First-principles data

When the MoVC (100) surface (I-4m2) (t_film = 8.3 Å) is calculated with GGA-PBEsol, the ⟨dNN⟩ is 2.005 Å, the film thickness (nucleus to nucleus) is 6.517 Å and the closest atom–atom distance is 1.943 Å.

When the (110) surface of MoCrAl (I4mm) (8.8 Å film) is calculated with PW91 (remark: doubtful), the vacuum work function is 4.6 eV.

We ran DFT-LDA on a (111) film of Ag3Zn (about 9 Å thick, with Sn for the outermost Ag) (remark: doubtful) and found that its density of electronic states g(E) within roughly 0.2 eV on either side of the Fermi level is 0.300 states/eV per atom.

When a neutral Pd-on-Co antisite defect (PdCo) in PdCoFe (Imm2) (calculated in a cell of 27 atoms) is calculated with GGA-PBEsol, the density of electronic states g(E) within roughly 0.4 eV on either side of the Fermi level is 1.046 states/eV per atom, the spin polarization P close to the Fermi level is -59.89 %, the M_tot per cell is 42.22 μ_B and the maximum site-projected spin moment is 2.802 μ_B.

We ran GGA-PBE on substitutional P on the B site (PB) (site 2 of 3) in omega-tungsten diboride (substituted fraction x = 1/32) and found that its energy of substitution is 4.5 eV.

We ran MACE-MPA-0 (machine-learned potential) on cubic SZO (Pm-3m) and found that its V/N is 15 Å3/atom. In experiments on SrZrO3 (Pnma), the volume is 13.79 Å³/atom (diffraction).

When ScGa3O6 (R3) is calculated with WC (remark: doubtful), the directionally averaged hole effective mass (harmonic mean) is 1.957 m_0.

We ran GGA-PBEsol on In4PAs2Sb (Pm) and found that its lattice constant a is 7.528 Å, its unit-cell edge length b is 4.342 Å and its unit cell dimension c is 7.539 Å.

We ran PBE+D3(BJ) on α-tellurium monoiodide (P-1) and found that its lattice constant a is 7.983 Å, its unit-cell edge length b is 8.164 Å, its unit cell dimension c is 9.814 Å, its mass per unit volume is 5.630 g/cc, its ⟨dNN⟩ is 2.897 Å and its mean interlayer spacing ⟨d⟩ is 7.495 Å. In the lab, it shows a = 8.201, b = 9.952, c = 7.995 Å (diffraction, on the paper's own axes) and a density of 5.49 g/cm³ (α, single crystal, X-ray density, X-ray diffraction).

When substitutional Ga on the Cd site (GaCd) in ZnCdMgO3 (P21/m) (substituted fraction x = 1/4) is calculated with r2SCAN meta-GGA, the lattice constant a is 5.466 Å, the unit-cell edge length b is 3.112 Å, the unit cell dimension c is 7.568 Å, the average nearest-neighbor distance at the 6-coordinate dopant site is 2.139 Å and the relative change in volume per atom is -0.430 %.

When substitutional Sn on the Ga site (SnGa) (site 2 of 2) in AlGa2ScO6 (R3) (substituted fraction x = 1/8) is calculated with PW91, the calculated width of the largest electronic gap close to EF is 3.400 eV and the calculated E_LUMO − E_HOMO is 0.000 eV.

We ran GGA-PBE on the (100) surface of GaPb2Sn2 (P2/c) (12.2 Å film) (remark: doubtful: it includes the strain energy of another functional's geometry) and found that its surface energy γ is 0.4 J m⁻².